ZrHfN$_2$ (#123) (-3% biaxial strain in the (001) plane, other dimensions held) was studied in PET-MAD-S 1.6 (machine-learned potential) (remark: without LO-TO splitting), where its highest zone-center phonon equals 573 cm⁻¹. ZnRbF$_3$ (#221) (on the lattice of RbNiF3) was studied in PBEsol+U, where its calculated band gap equals 4.10 eV. Within HSE06@PBE, SnC (#186) (+4.5% shear strain between [1-100] and [11-20]) is found to have a calculated band gap of 1.44 eV. Within HSE06@PBE, LiC (#71) (+1.2% biaxial strain in the (001) plane) is found to have a calculated band gap of 4.63 eV. InGeSbTe$_4$ (#119) was studied in r2SCAN, where its density of states within about 0.2 eV of the Fermi level equals 0.317 states/eV per atom. diamond cubic Si (#227) was studied in LDA, where its bulk modulus equals 97 GPa. When Si (Fd-3m) is measured, the bulk modulus is 97.7 GPa. Within LDA, Al$_2$In$_3$As$_5$ (#8) (remark: doubtful: the gap is so narrow that the bands may be inverted) is found to have an electron effective mass of 0.03 electron masses. Within PBEsol, Fe2PtPd (Pmmm) is found to have a formation energy of -0.14 eV per atom. A sheet of CaH4HgO4 was studied in optB88-vdW, where its ionization energy equals 4.68 eV. HfWSiC (Pmmm) was studied in r2SCAN, where its formation energy equals 0.37 eV per atom. Ga$_3$In$_4$P$_6$As (#160) was studied in PBEsol (remark: doubtful: the gap is so narrow that the bands may be inverted), where its hole mass (harmonic mean over directions) equals 0.143 m_e. ZnCd$_3$S$_2$Se$_2$ (#156) was studied in PBEsol+U, where its volume equals 24.9 Å³ per atom. BiLiO$_3$ (#167) was studied in PBEsol, where its electron effective mass equals 0.52 electron masses. CoTiSi (#189) was studied in PBEsol, where its lattice constant a equals 5.956 Å, its lattice constant c equals 3.681 Å, its density equals 5.943 g/cm³, its mean distance to the nearest neighbour equals 2.390 Å, its shortest distance from Si to its first shell of neighbours equals 2.305 Å and its longest distance from Si to its first shell of neighbours equals 2.591 Å. Within PBE, ZnMg$_5$O$_6$ (#10) (-1.2% uniaxial strain along [001]) is found to have a lowest optical phonon at the zone centre (negative if imaginary) of 141.4 cm⁻¹, a mean electronic relative permittivity of 3.442 and a long-wavelength refractive index (mean over directions) of 1.855. In2AlGaO6 (R3) (at 12 GPa) was studied in HSE06@PBE, where its calculated band gap equals 4.14 eV. FeCo (#25) (-2% biaxial strain in the (001) plane) was studied in MACE-MPA-0 (machine-learned potential), where its volume equals 11.3 Å³ per atom. As measured, unstrained FeCo (Pm-3m) has a volume of 11.66 Å³/atom (diffraction). Sn2InTaO6 (P4/mmm) was studied in PBEsol, where its calculated smallest direct gap equals 1.716 eV. Within PBEsol, Pt$_2$SrBaO$_6$ (#187) (at 5 GPa) is found to have a calculated band gap of 1.60 eV. Within MACE-MPA-0 (machine-learned potential), TiHf2NbO8 (Cmm2) is found to have a formation energy of -3.29 eV per atom. Within PBE+D3(BJ), PtTe (#166) (+3% uniaxial strain along [1-100]) is found to have a volume of 22.4 Å³ per atom. Experimentally, unstrained PtTe (R-3m) has a volume of 22.65 Å³/atom (diffraction). Ba2ZrSnO6 (P4/mmm) was studied in SevenNet-l3i5+D3(BJ) (machine-learned potential), where its volume equals 14.8 Å³ per atom. Pb2AsNbO6 (Pmm2) was studied in SevenNet-0 (machine-learned potential) (remark: doubtful: it relaxed to a cell whose proportions differ from the given one's by over 8%), where its lowest optical phonon at the zone centre (negative if imaginary) equals -387.7 cm⁻¹. Within PBEsol, LaIr3Si2 (P6/mmm) (on the lattice of LaIr3Ge2) is found to have a lowest optical phonon at the zone centre (negative if imaginary) of 48.13 cm⁻¹. A sheet of SnBiSbTe4 was studied in LDA, where its ionization energy equals 5.30 eV. Within PBE+D3(BJ), Pt$_3$SSe$_5$ (#146) (-3% biaxial strain in the (0001) plane) is found to have a strain normal to the (0001) plane of 5.163 %. Within GW (G0W0@PBE), w-BN (+1.6% biaxial strain in the (11-20) plane) is found to have a calculated smallest direct gap of 10.03 eV. In the lab, BN (hexagonal (h-BN), P63/mmc) shows a smallest direct gap of 6.4 eV (film, 300 K, photocurrent spectroscopy). InScN$_2$ (#164) was studied in PBEsol, where its calculated band gap equals 0.65 eV. half-Heusler YNiBi (F-43m) (+1.5% biaxial strain in the (001) plane) was studied in HSE06, where its calculated smallest direct gap equals 1.172 eV. Within SevenNet-0 (machine-learned potential), IrRuTi$_2$O$_8$ (#35) is found to have a volume of 11.0 Å³ per atom. Within PBEsol, SiSe$_2$ (#5) (-2% biaxial strain in the (001) plane) is found to have a lattice constant a of 8.524 Å, a lattice constant b of 9.873 Å, a lattice constant c of 8.665 Å, a density of 3.470 g/cm³, a mean distance to the nearest neighbour of 2.285 Å and a shortest distance from Si to its first shell of neighbours of 2.270 Å. When unstrained SiSe2 (phase not stated) is measured, the density is 3.665 g/cm³. Hg3CdS2Te2 (P4/mmm) was studied in SCAN (remark: doubtful: it includes the strain energy of another functional's geometry), where its formation energy equals -0.06 eV per atom.